Calculated properties

We ran r2SCAN on As16Be7PtSn8 [I-4, tetragonal] and found that its volume is 22.6 Å³/atom.

When Mn5Al2Si [I4/mmm] is calculated with r2SCAN, the volume is 12.9 Å³/atom.

We ran HSE06+D3 on stannite CuGaSe4Zn2 and found that its volume is 21.7 Å³/atom.

When Cd2CeRh [Cmcm, orthorhombic] is calculated with r2SCAN, the volume is 22.2 Å³/atom.

We ran r2SCAN on MgO3Se [Pnma, orthorhombic] and found that its volume is 11.3 Å³/atom.

We ran r2SCAN+rVV10 on Ca3LiSn3 [C2/m, monoclinic] and found that its volume is 27.8 Å³/atom.

When Co5Sn7 [I4mm, tetragonal] is calculated with r2SCAN, the volume is 17.7 Å³/atom.

We ran r2SCAN on GaPtZn2 [P63/mmc, hexagonal] and found that its volume is 15.6 Å³/atom.

We ran r2SCAN+U+rVV10 on Fe11O12 [P-1, triclinic] and found that its volume is 10.2 Å³/atom.

When Cu3O5Sr2 [Cmmm, orthorhombic] is calculated with r2SCAN+U, the volume is 13.2 Å³/atom.

When O6TiZr2 [P42/mnm, tetragonal] is calculated with r2SCAN, the volume is 12.0 Å³/atom.

We ran r2SCAN on thortveitite-type Ge2O7Sc2 and found that its volume is 12.5 Å³/atom.

We ran BEEF-vdW on Ca2PdIn8 [P4/mmm] and found that its volume is 26.2 Å³/atom.

We ran PBEsol on Sc32SiSb31 [Im-3m] and found that its volume is 22.7 Å³/atom.

We ran r2SCAN on Cd4Hg7 [P-6m2, hexagonal] and found that its volume is 24.4 Å³/atom.

When CuInSe4Sn [I-4, tetragonal] is calculated with r2SCANh, the volume is 27.0 Å³/atom.

We ran r2SCAN+U on Li6Mn2O7 [P-1, triclinic] and found that its volume is 8.6 Å³/atom.

When BaCu3Si2 [Cmcm, orthorhombic] is calculated with r2SCAN, the volume is 17.1 Å³/atom.

We ran rev-vdW-DF2 on AcAlO3 [Pm-3m, cubic] and found that its volume is 11.6 Å³/atom.

When Se4Ta [P4/mcc, tetragonal] is calculated with PBEsol, the volume is 22.0 Å³/atom.

We ran optB86b-vdW on Bi5GePt3 [P31m, trigonal] and found that its volume is 25.0 Å³/atom.

When GaO6Y3 [Cmc21, orthorhombic] is calculated with r2SCAN, the volume is 13.3 Å³/atom.

We ran r2SCAN on Al2Au2Ce [P4/nmm, tetragonal] and found that its volume is 20.4 Å³/atom.

We ran HSE06 on cubic CaO3Ti [Pm-3m, cubic] and found that its volume is 11.3 Å³/atom. When CaO3Ti (Pnma) is measured, the volume is 11.18 Å³/atom (diffraction).

When TlIn5S7 [P21/m] is calculated with r2SCAN, the volume is 23.7 Å³/atom. Experiment gives TlIn5S7 (P21/m) a volume of 23.05 Å³/atom (diffraction).

When AsMnZn [P21/m, monoclinic] is calculated with r2SCAN, the volume is 16.3 Å³/atom.

We ran HSEsol on Bi11In20SbSe48 [F222, orthorhombic] and found that its volume is 27.7 Å³/atom.

When antiperovskite AsMg3N is calculated with r2SCAN, the volume is 14.8 Å³/atom.

When GePPr2 [Cmcm, orthorhombic] is calculated with HSE06, the volume is 26.2 Å³/atom.

We ran r2SCAN+rVV10 on Al3CuP2Se2 [P-4m2, tetragonal] and found that its volume is 20.9 Å³/atom.

When FeNiPt2 [P4/mmm, tetragonal] is calculated with r2SCAN, the volume is 13.5 Å³/atom.

We ran HSE06 on Se3Y2 [Fddd, orthorhombic] and found that its volume is 29.1 Å³/atom.